PBE gives Ga4PAs3 [R3m] (-3% uniaxial strain along [0001]) an atomic volume of 23 Å^3/atom.
PBEsol predicts that KGaF4 [I-4m2] has an atomic volume of 16 Å^3/atom. As measured, KGaF4 (Pnma) has a volume of 14.56 Å³/atom (diffraction).